Computed values

Task: estimate the DFT-LDA result for PS2 (P-3m1) (on the lattice of AsS2).
Answer: K_0 33 GPa

Q: What does r²SCAN give for HgAsP (I212121)?
A: The crystallographic density D_x is 6.982 g/cc, the ⟨d_NN⟩ is 2.427 Å, the lattice parameter a is 4.672 Å, the lattice parameter b is 7.629 Å, the lattice parameter c is 8.180 Å and the average nearest-neighbor distance at the 4-coordinate Hg site is 2.702 Å.

Q: What does PET-OMat-S (machine-learned potential) give for copper(II) molybdate (C2/c)?
A: The shear modulus (VRH average) is 37.28 GPa, the E_VRH is 94.40 GPa, the VRH Poisson's ratio is 0.266, the polycrystalline longitudinal sound velocity is 4.818 km/s, the aggregate shear-wave velocity V_S is 2.720 km/s and the θ_D from elastic constants is 390.5 K.

Task: estimate the GFN1-xTB (tight binding) result for ScB₆As₇ (R3) (remark: without LO-TO splitting).
Answer: highest Γ-point phonon frequency 731 cm^-1

Q: What does GGA-PBEsol give for In₂Ti₂O₇ (C2/m) (+2% (001) biaxial strain)?
A: The E_strain is 6.397 meV per atom and the mean in-plane stress (negative in compression) is 3.856 GPa.

Task: estimate the GGA-PBEsol result for ordered Ta₀.₅Nb₀.₅W₀.₅Mo₀.₅ (P4₂22).
Answer: density of electronic states g(E) within roughly 0.4 eV on either side of the Fermi level 0.705 states/eV per atom, shear modulus (VRH average) 87.61 GPa, E_VRH 235.1 GPa, maximum zone-centre vibrational frequency of the computational cell 247.4 cm^-1, energy relative to the F4̄3m ordering -1.652 meV per atom and VRH Poisson's ratio 0.342
In experiments on Ta0.5Nb0.5W0.5Mo0.5 (alloy, Im-3m), the Young's modulus is 220 GPa (296 K, static compression test).

Task: estimate the r²SCAN result for W₂TiMoTe₈ (P3m1) (remark: doubtful: it includes the strain energy of another functional's geometry).
Answer: enthalpy of formation -0.28 eV/atom

Q: What does rVV10 give for C₂₄H₁₆ (P2₁) (at 4 GPa)?
A: The calculated lowest direct bandgap is 0.589 eV.
Experimentally, C24H16 (P21) has an optical gap of 2.21 eV (film, UV-vis absorption onset).

Q: What does mBEEF give for FeCo₅ (Cmmm) (remark: doubtful: it includes the strain energy of another functional's geometry)?
A: The enthalpy of formation is -0.10 eV/atom.

Task: estimate the LAK result for cubic MgTi₂O₄ ([111] axis strained uniaxially by +2.4%).
Answer: density of electronic states g(E) within roughly 0.4 eV on either side of the Fermi level 0.614 states/eV per atom

Task: estimate the r²SCAN+rVV10 result for Sn₆H₁₈F₂N₂Pd (C2/m).
Answer: crystallographic density D_x 3.403 g/cc, ⟨d_NN⟩ 1.593 Å, lattice parameter a 10.92 Å, lattice parameter b 9.086 Å, lattice parameter c 9.995 Å and lattice parameter β (conventional cell) 117.3 degrees

Q: What does GGA-PBEsol give for ordered PbMg₃Se₂Te₁.₅S₀.₅ (Fmm2) (-1% (001) biaxial strain)?
A: The calculated lowest direct bandgap is 1.350 eV.

Q: What does r²SCAN give for V₅Ge₃ (P6₃/mcm) ([11̄00] axis strained uniaxially by +2%) (remark: doubtful)?
A: The magnetization M is 0.29 μB per atom.

Task: estimate the HSE result for ScTlSe₂ (R3̄m).
Answer: calculated band gap 1.10 eV

Q: What does GGA-PBEsol give for TiZn7 (Fm-3m)?
A: The crystallographic density D_x is 7.252 g/cc, the ⟨d_NN⟩ is 2.735 Å, the lattice parameter a is 7.736 Å and the average nearest-neighbor distance at the 12-coordinate Ti site is 2.735 Å.

Q: What does r²SCAN give for γ-nickel(II) orthosilicate?
A: The average volume per atom is 9.3 Å³/atom.
Experimentally, Ni2SiO4 (Fd-3m) has a volume of 9.30 Å³/atom (293 K, diffraction).

Q: What does r²SCAN+rVV10 give for zirconium monotelluride (P6̄m2)?
A: The calculated band gap is 0.00 eV.

Q: What does PET-OMat-S (machine-learned potential) give for Hf₃V₂O₁₀ (R3̄m)?
A: The C44 is 172.8 GPa, the VRH Poisson's ratio is 0.301, the polycrystalline longitudinal sound velocity is 6.803 km/s, the aggregate shear-wave velocity V_S is 3.629 km/s and the θ_D from elastic constants is 555.5 K.

Task: estimate the r²SCAN result for Co₄Pd₅PtNi₂ (P1) (P1 chemical order, 25% hetero-pairs).
Answer: magnetization M 0.97 μB per atom

Task: estimate the HSEsol result for Sr₂HgGe (Fm3̄m) (remark: doubtful).
Answer: optical extinction coefficient at a wavelength of 589 nm 3.531 and optical extinction coefficient at a wavelength of 193 nm 1.831

Q: What does PET-OMat-S (machine-learned potential) give for Fe2Co5Ni (I4/mmm) (remark: without LO-TO splitting)?
A: The highest Γ-point phonon frequency is 289 cm^-1.

Q: What does r²SCAN give for Nb5Ag2 (I4/mmm) (+1.2% biaxial strain in the (110) plane)?
A: The density of electronic states g(E) within roughly 0.2 eV on either side of the Fermi level is 0.847 states/eV per atom, the E_strain is 2.968 meV per atom and the mean in-plane stress (negative in compression) is 2.338 GPa.

Q: What does DFT-LDA give for BaAg₂HfTeS₂Se (P1) (remark: doubtful)?
A: The hole effective mass (harmonic mean over directions) is 0.662 m_0.

Q: What does mBEEF give for Ba₄Zn₂N₂AsP (Pm) (remark: doubtful: it includes the strain energy of another functional's geometry)?
A: The enthalpy of formation is -0.89 eV/atom.